At the DFT (r2SCAN) level, AlF3 [Pnma] shows a bulk modulus K of 65 GPa. Experiment gives AlF3 (R-3c) a bulk modulus of 53.06 GPa (powder, 295 K, diamond-anvil X-ray diffraction). At the DFT (r2SCAN) level, ErRuO4 [P21/c] (bands: r2scan) shows a bandwidth W of the frontier d manifold of 1.95 eV, a magnitude of the largest tight-binding hopping matrix element of the frontier d bands of 0.364 eV, a dimensionality of the network of ions linked by large transfer integrals of 2 and a spread in frontier d-orbital energies εd of 0.22 eV. At the DFT (r2SCAN) level, Y2VMnC3(3 1 -2) [C2/m] shows a surface energy σ of 1.36 J/m2. According to DFT (r2SCAN), Ba2Sn2Te [R-3m] has a G of 20 GPa and a Young's modulus of elasticity of 50 GPa. According to r2SCAN+rVV10, RuVO5 [P2/c] has a crystal density of 5.37 g/cc and a cohesive energy Ec of 5.48 eV per atom. According to r2SCAN+rVV10, Ga(CO3)F [Pna21] has a crystal density of 3.36 g/cc, an energy above the lowest-energy combination of other phases of 16 meV per atom and a cohesive energy Ec of 5.29 eV per atom. According to DFT (r2SCAN), SrAg2O2(1 0 0) [I41/amd] (remark: may be polar) has a surface energy σ of 0.77 J/m2. According to r2SCAN+U, SrCo2GeO6 [I4mm] has a formation enthalpy of -1.73 eV per atom.